First-principles data

[r²SCAN+rVV10] Hf2TaNbN4 in Pmm2: volume = 11 Å^3/atom
[LDA] epsilon-dititanium nitride in P42/mnm, -3% uniaxial strain along [100]: volume = 12 Å^3/atom [expt.: unstrained Ti2N (P42/mnm): volume 12.37 Å³/atom (diffraction)]
[PBE+U] SrMn2VO6 in C2/m: volume = 12 Å^3/atom
[PET-OMat-S (machine-learned potential)] Ga3Sb2As in P3m1: volume = 28 Å^3/atom
[PBE+D3(BJ)] Ca2TeSe in P4/mmm: volume = 28 Å^3/atom
[GGA-PBE] Mg4InNbO8 in I-4: volume = 14 Å^3/atom
[LDA] delta-titanium dihydride: volume = 7 Å^3/atom [expt.: volume 7.25 Å³/atom (diffraction)]
[GGA-PBEsol] Ru2CoNiPt4 in R-3m: volume = 14 Å^3/atom
[PET-MAD-S 1.6 (machine-learned potential)] Ge5Si3 in P3m1, +3.6% uniaxial strain along [1-100]: volume = 22 Å^3/atom
[PET-OMAD-S+D3(BJ) (machine-learned potential)] WMoS4 in P-6m2: volume = 16 Å^3/atom
[LDA] SnGeC14 in P-4m2, -1% biaxial strain in the (001) plane: volume = 7 Å^3/atom
[Tersoff (force field)] Ge3Si5 in Cm, +1.5% biaxial strain in the (100) plane: volume = 23 Å^3/atom
[r²SCAN] MgZn4O5 in C2/m, -0.5% biaxial strain in the (001) plane: volume = 10 Å^3/atom
[PET-OMat-S (machine-learned potential)] GaIn2Sb3 in P3m1: volume = 34 Å^3/atom
[GGA-PBEsol] LaFeO3 (lanthanum orthoferrite) in Imma, at 3 GPa: volume = 11 Å^3/atom [expt.: LaFeO3 (Pnma) at ambient pressure: volume 12.10 Å³/atom (50 K, diffraction)]
[r²SCAN] La2RuAlO6 in I4/m: volume = 12 Å^3/atom
[GGA-PBE] Co2PtNiSi4 in Pm, at 6 GPa: volume = 12 Å^3/atom
[GFN1-xTB (tight binding)] InGaP2 in P3m1: volume = 24 Å^3/atom
[LDA] Pb2CdI6 in P3m1: volume = 37 Å^3/atom
[GGA-PBE] AgInTe2 in P-4m2: volume = 35 Å^3/atom [expt.: AgInTe2 (I-42d): volume 33.02 Å³/atom (diffraction)]
[rev-vdW-DF2] B1 yttrium mononitride: volume = 15 Å^3/atom [expt.: volume 14.50 Å³/atom (diffraction)]
[PET-OMat-S (machine-learned potential)] Ta4FeS8 in F-43m: volume = 19 Å^3/atom
[GGA-PBE] AgCd in P-6m2: volume = 20 Å^3/atom [expt.: AgCd (Pm-3m): volume 18.46 Å³/atom (diffraction)]
[Stillinger-Weber (force field)] Cd3HgZn2Te6 in P3m1, at 4.5 GPa: volume = 29 Å^3/atom
[rSCAN] Mg4Ag3Au in Im-3m, -2.25% biaxial strain in the (001) plane: volume = 18 Å^3/atom
[MACE-MPA-0 (machine-learned potential)] Li5VP2O9 in I4/mcm: volume = 10 Å^3/atom
[r²SCAN] Si5C3 in Cm, -1.6% biaxial strain in the (001) plane: volume = 12 Å^3/atom
[MACE-MPA-0 (machine-learned potential)] Sn2CGe in R3m, +2% uniaxial strain along [1-100]: volume = 22 Å^3/atom
[GGA-PBE] YScAlN3 in P3m1, +2.4% uniaxial strain along [1-100]: volume = 12 Å^3/atom
[MACE-MPA-0 (machine-learned potential)] InGa5P3As3 in Pm, -3% uniaxial strain along [100]: volume = 23 Å^3/atom
[PBEsol+D3(BJ)] CaZn2P2 in P-3m1, -2% biaxial strain in the (0001) plane: volume = 17 Å^3/atom [expt.: unstrained CaZn2P2 (P-3m1): volume 19.31 Å³/atom (diffraction)]
[PET-MAD-S 1.6 (machine-learned potential)] InGaAsBi in Pmm2: volume = 30 Å^3/atom